First-principles data

We ran DFT-r2SCAN on ScZrSb (I4/mmm) (nonmagnetic calculation) and found that its volume is 22.4 Å³/atom. When Ba3(BO3)As (P63/mmc) is calculated with DFT-r2SCAN, the volume is 23.1 Å³/atom. In the lab, it shows a volume of 22.50 Å³/atom (diffraction). We ran DFT-r2SCAN on Sc2Fe3Ga4 (Cmc21) and found that its volume is 15.5 Å³/atom. When Zn2PBr (I-42d) is calculated with DFT-r2SCAN, the volume is 23.4 Å³/atom. We ran DFT-r2SCAN on MgAs2 (I4122) and found that its volume is 24.1 Å³/atom. We ran DFT-r2SCAN on Ti6Si2B (P-62m) and found that its volume is 14.6 Å³/atom. Experiment gives it a volume of 14.86 Å³/atom (diffraction). We ran r2SCAN+rVV10 on BiAlS3 (P21/m) and found that its volume is 25.2 Å³/atom. We ran r2SCAN+rVV10 on stannite Cu2BeSnS4 and found that its volume is 18.1 Å³/atom.